Calculated properties

formula  symmetry  case  functional  remark  result  experimental value
AlTaO4 (aluminum tantalate)  P-4m2, #115  under an applied pressure of 8 GPa  PET-OMat-S+D3(BJ) (machine-learned potential)  -  volume 9.5 Å³/atom  AlTaO4 (C2/m) at ambient pressure: volume 11.73 Å³/atom (diffraction)
YPb3  Pm-3m, #221  -  PBEsol  without LO-TO splitting  highest zone-center phonon frequency 124 cm-1  -
Ru2Cl3Br3  Amm2, #38  -  vdW-DF-C09  without LO-TO splitting  highest zone-center phonon frequency 333 cm-1  -
IrNiGeSi  P4mm, #99  -  PBE  -  volume 13.7 Å³/atom  -
RuCo2NiSi8  R3m, #160  under uniaxial strain of -3% in the [11-20] direction  r2SCAN  -  volume 13.1 Å³/atom  -
VBiO2F2  C2/c  -  PBE+U  -  largest spin moment on one atom 1.900 μB  -
TiGeSi  Fdd2  +1.5% uniaxial strain along [010]  PBEsol  -  longest distance from Si to its first shell of neighbours 2.810 Å; mean transverse strain -0.237 %  -
tetragonal silver gallium sulfide  -  -  PET-OMAD-S (machine-learned potential)  -  volume 21.0 Å³/atom  volume 21.30 Å³/atom (diffraction)
Ga2AsP  Cm, #8  +2% axial strain along [001] at fixed cross-section  HSE06@PBE  -  calculated band gap 1.74 eV  unstrained Ga2AsP (alloy, F-43m): band gap 2.0 eV (300 K)
Cs2CuInBr6  I4/mmm, #139  +0.75% (110) biaxial strain  PBE+D3  -  calculated smallest direct gap 1.057 eV  -
Sr2TiSnO6  P4/mcc  -  rigid-ion Morse (force field)  doubtful  energy relative to the I4/m order 3.746 meV/atom  -
FePtNi2  Pmm2, #25  -4.5% biaxial strain in (001), no Poisson relaxation  PBE  -  net magnetic moment 1.14 μB/atom  -
CdTe (cadmium telluride)  P6422, #181  -  PBEsol  -  bulk modulus 47 GPa  CdTe (zincblende, F-43m): bulk modulus 42.4 GPa
Ge2ScSbTe5  Cm, #8  -  PBEsol  -  volume 29.0 Å³/atom  -
HfWO5  Pmma, #51  -  PBEsol  doubtful  lowest optical phonon at the zone centre (negative if imaginary) -219.1 cm⁻¹  -
KNiHfF7  Cmcm, #63  -  r2SCAN  -  largest spin moment on one atom 1.790 μB  -
In2GaSb2Bi  Cm, #8  -  PET-MAD-S 1.6 (machine-learned potential)  -  shear modulus (Hill average) 22.30 GPa; Young's modulus (Hill average) 56.48 GPa; Poisson's ratio (Hill average) 0.266; longitudinal speed of sound in a polycrystal 3.379 km/s; transverse speed of sound in a polycrystal 1.907 km/s; elastic Debye temperature 195.1 K  -
AgV3Co2O8  P-1, #2  -  PBE+U  -  formation energy -1.84 eV/atom  -
Nb2CAs MAX phase  P63/mmc, #194  +1.2% (0001) biaxial strain  r²SCAN+rVV10  -  calculated band gap 0.00 eV  unstrained Nb2CAs (P63/mmc): band gap 0 eV (a metal, no gap)
PbSnO3 (lead metastannate)  P4mm, #99  -  GW (G0W0 from PBEsol)  -  calculated band gap 2.64 eV  PbSnO3 (Fd-3m): band gap 2.8 eV (powder, UV-vis diffuse reflectance)
Mo2S3Se  -  nanosheet, uniaxial strain of +1.5% parallel to the shortest primitive vector  GFN1-xTB (tight binding)  -  mean electron effective mass 0.54 m_e  -
C5Si7  P3m1  -  PBEsol  -  density of states within about 0.4 eV of the Fermi level 0.188 states/eV per atom  -
HgZnSe2  P3m1, #156  P3m1-ordered, unlike-pair fraction 12%  r2SCAN  -  energy relative to the P3m1 order with 25% unlike pairs -1.232 meV/atom  -
MoSi3C4  P3m1, #156  -  PBEsol  -  density of states within about 0.2 eV of the Fermi level 0.263 states/eV per atom  -